Simulation summary

- rhombohedral Mg5S3Se2 (11-20) (No. 160), film thickness 6.2 Å: PBE ionization energy 6.02 eV
- hexagonal Al5W (No. 182), neutral Al vacancy (site 1 of 3), supercell of 36 atoms, under aluminum-rich conditions: LDA (remark: doubtful: it includes the strain energy of another functional's geometry) E_form 1.95 eV
- trigonal Pb2S2SnTe (No. 156): PBE calculated largest spacing between adjacent energy levels near the Fermi level 0.392 eV, calculated electronic gap between occupied and empty levels 0.392 eV
- B1 BaO (001), film thickness 8.2 Å: HSE06@PBE ionization energy 4.25 eV [expt.: BaO (Fm-3m): ionisation energy 5 eV (photoemission threshold)]
- InFe3O6 (R3), neutral Fe vacancy (site 2 of 3), 40-atom cell, from the pure elements: PBEsol E_form 2.69 eV
- Ga3In3S2Se4, freestanding sheet: LDA (remark: doubtful) E_vac − E_CBM 4.19 eV
- tetragonal Te8WZr (100) (No. 89), film thickness 6.5 Å: revPBE (remark: doubtful: it includes the strain energy of another functional's geometry) surface energy σ 0.07 J m-2
- cubic AgCdSb (110) (No. 216), film thickness 6.9 Å: PBE work function φ 4.46 eV
- orthorhombic MnP (100) (No. 62), film thickness 10.4 Å: r²SCAN (remark: doubtful) work function φ 4.96 eV
- rhombohedral Bi2Se3, freestanding sheet, 1 monolayer: LDA effective mass of electrons 0.11 m_e
- FePtNi (P3m1): EAM (force field) V/N 12.1 Å^3/atom
- rhombohedral Li2NbO6Ta (No. 146): PBEsol static dielectric constant κ 40.9
- LaZnPO (Pmmn), neutral O interstitial, under +0.5% of biaxial strain in the (100) plane (on the ordered crystal's own axes), 32-atom cell, from the pure elements: r²SCAN (remark: doubtful: it includes the strain energy of another functional's geometry) E_form -2.15 eV
- rock-salt PbS, neutral Pb antisite on the S site, 54-atom host supercell: PBE (remark: doubtful: the moment doesn't fit the electron count, so bands are partly filled on this k-mesh) total spin moment m_s of the cell 0.999 μB, maximum local spin moment 0.325 μB
- MgIn5, (10-10) film, about 10 Å thick ({11-20} on the underlying hexagonal axes), with Ag for the outermost In: PBE average nearest-neighbor distance 2.846 angstrom, vertical height h between the lowest and highest atoms 6.566 angstrom, minimum distance d_min from a substitution site to any atom in the rest of the slab 2.790 angstrom
- monoclinic Al4As5Ga3P2 (No. 8): PET-MAD-S 1.6+D3(BJ) (machine-learned potential) VRH shear modulus G 42.66 GPa, aggregate Young's modulus Y (VRH) 107.0 GPa, VRH Poisson's ratio 0.254, Vickers hardness H_V from an empirical formula 6.441 GPa
- hcp Sc (0001) (No. 194), film thickness 12.7 Å: PBE DOS within ~0.2 eV of E_F 2.535 states/eV per atom
- hexagonal FeSe (No. 194): MACE-MPA-0 (machine-learned potential) V/N 16.0 Å^3/atom [expt.: volume 17.06 Å³/atom (diffraction)]
- tetragonal CdF8Mg2Pb (No. 139): HSE06@PBE calculated electronic band gap 5.20 eV
- monoclinic As8B5Sc3 (No. 6): PET-OMat-S (machine-learned potential) formation enthalpy -0.17 eV per atom
- hexagonal AuLiSn (10-10) (No. 194), film thickness 12.3 Å: PBE DOS within ~0.2 eV of E_F 0.323 states/eV per atom
- SnSi3Ge4 (P3m1), As substituting for Ge (site 3 of 4), 1 in 16: PBEsol DOS within ~0.4 eV of E_F 0.132 states/eV per atom
- Ti5CN4 (C2/m): r²SCAN lattice parameter a 9.992 angstrom, lattice constant b 3.008 angstrom, c lattice constant 7.380 angstrom
- Mo3S4Se2, freestanding sheet: HSE03 (remark: doubtful: it includes the strain energy of another functional's geometry) ΔE_mix vs. isostructural 2D MoSe2 and 2D MoS2 -2.266 meV/atom